DFT results

| Formula | Symmetry | Case | Method | Remark | Result | experimental value |
|---|---|---|---|---|---|---|
| RbKNaP | P63mc | - | PET-MAD-S 1.6 (machine-learned potential) | - | lowest optical-branch frequency at the BZ center (negative for an imaginary mode) 53.21 cm⁻¹ | - |
| Mg3Cu4Al | I4/mmm | - | PET-OMat-S (machine-learned potential) | - | heat of formation -0.15 eV atom⁻¹ | - |
| CdZnSeTe | R3m | - | GW (G0W0 from HSE06) | - | theoretical direct gap Eg,dir 1.149 eV | - |
| CuReO4 | I41cd | - | MACE-MPA-0+D3(BJ) (machine-learned potential) | - | shear modulus (VRH average) 10.66 GPa; E_Hill 29.43 GPa; elastic stiffness constant C11 60.15 GPa; elastic stiffness constant C12 20.76 GPa; elastic stiffness constant C13 39.63 GPa; elastic stiffness constant C33 56.51 GPa | - |
| WHfS4 | P-6m2 | - | r²SCAN+D3(BJ) | - | average DOS within approximately ±0.2 eV of the Fermi level 0.201 states/eV per atom | - |
| Zr2VReGe2 | P-4m2 | - | DFT-r2SCAN | without LO-TO splitting | highest-frequency Γ mode without LO–TO splitting 303 cm⁻¹ | - |
| ZrIr7 | Fm-3m | - | DFT (LDA) | - | bulk elastic modulus 358 GPa | - |
| C4Cl3CoO4Si | R3 | - | HSE06+D3 | - | theoretical bandgap 5.43 eV | - |
| Sr4N2FI | R-3m | on the lattice of Sr4N2FBr | DFT-HSE06 | - | theoretical direct gap Eg,dir 2.917 eV | - |
| CoPd4Ni2Ag | P4mm | - | PBEsol+DMFT | - | highest long-lived on-site d-electron moment in the paramagnetic (PM) phase 1.866 Bohr magnetons; max. d-shell μ_inst 1.992 Bohr magnetons | - |
| C5H9NO3S | P1 | 4.5 GPa | optB88-vdW | - | mean atomic volume 7.8 A^3/atom | C5H9NO3S (P1) at ambient pressure: volume = 9.70 Å³/atom (298 K, diffraction) |
| Th2ZrO6 | P-3m1 | - | MACE-MPA-0 (machine-learned potential) | without LO-TO splitting | highest-frequency Γ mode without LO–TO splitting 592 cm⁻¹ | - |
| Al6SbAs5 | R3 | - | LC-ωPBE | - | mean atomic volume 23.1 A^3/atom | - |
| AsOF | Cc | (100)-plane biaxial strain: +3% | HSE06+D3 | - | mean atomic volume 18.4 A^3/atom | - |
| GaAl5P6 | P31m | -0.5% [11-20] uniaxial strain | HSE06@PBE | - | theoretical bandgap 2.44 eV | - |
| In2Ga2GeO8 | C2/m | - | DFT-PBEsol | doubtful | hole effective mass (harmonic mean over directions) 4.435 m_e | - |
| alpha-PbO2-type GeO2 | Pbcn | (010)-plane biaxial strain: -3% | DFT-HSE06 | - | mean atomic volume 8.8 A^3/atom | unstrained GeO2 (P42/mnm): volume = 9.23 Å³/atom (diffraction) |
| ordered Mg2SnS1.5Te1.5 | P3m1 | - | PET-MAD-S 1.6 (machine-learned potential) | - | lowest optical-branch frequency at the BZ center (negative for an imaginary mode) 34.44 cm⁻¹ | - |
| BeCd4Te5 | I-4 | - | DFT-HSE06 | - | theoretical bandgap 2.03 eV | - |
| PbGe3Te4 | R3m | 2 GPa | QSGW | - | threshold energy for strong absorption (10 per micrometer) 1.224 eV; spectral reflectance at 589 nm 60.21 %; n(589 nm) 5.280; k at 589 nm 3.693; n(193 nm) 0.974; k at 193 nm 2.088 | - |
| HfTaMoS6 | R3 | - | DFT-HSE06 | doubtful | theoretical bandgap 0.60 eV | - |
| In3PBi2 | P4/mmm | - | DFT-PBEsol | - | heat of formation 0.10 eV atom⁻¹ | - |
| LuBiC3N6 | R3 | (0001)-plane biaxial strain: -2% | DFT-HSE06 | - | strain perpendicular to the (0001) plane 1.246 % | - |
| V2CO | P63/mmc | +2.4% [0001]/[1-100] shear strain | r²SCAN+D3(BJ) | - | theoretical bandgap 0.00 eV | - |
| h-TiAl2 | - | +2.25% biaxial strain parallel to (100), zero out-of-plane strain | DFT-PBEsol | - | average DOS within approximately ±0.2 eV of the Fermi level 0.451 states/eV per atom; energy relative to the unstrained structure 12.78 meV per atom; mean in-plane normal stress in the tension-positive convention 5.548 GPa | - |
| C6H14N8NiO2 | P21/c | 4 GPa | rev-vdW-DF2 | - | mean atomic volume 7.6 A^3/atom | C6H14N8NiO2 (P21/c) at ambient pressure: volume = 8.97 Å³/atom (100 K, diffraction) |
| LiAgAlGaS4 | I-4 | - | DFT-PBEsol | - | shear modulus (VRH average) 21.99 GPa; E_Hill 58.60 GPa; elastic stiffness constant C11 77.60 GPa; elastic stiffness constant C12 45.73 GPa; elastic stiffness constant C13 50.71 GPa | - |
| Pd5Ag2As | I4/mmm | (110)-plane biaxial strain: -1.5% | DFT-r2SCAN | - | mean atomic volume 15.6 A^3/atom | - |
| ordered Cd0.5Zn0.5Se | P4/mmm | - | DFT-PBEsol | - | average DOS within approximately ±0.2 eV of the Fermi level 0.325 states/eV per atom; avg. Fermi velocity vF 4.141 10⁵ m/s; shear modulus (VRH average) 32.42 GPa; E_Hill 85.13 GPa; elastic stiffness constant C11 118.1 GPa; elastic stiffness constant C12 59.08 GPa | - |
| Pt2Al3 | P-3m1 | - | HSE12s | - | theoretical bandgap 0.00 eV | - |
| AgTeS2 | Pmn21 | - | vdW-DF-C09 | - | average DOS within approximately ±0.2 eV of the Fermi level 0.210 states/eV per atom | - |
| AlN | - | +1.12% [11-20]/[1-100] shear strain | WC | - | electron effective mass 0.30 m_e | - |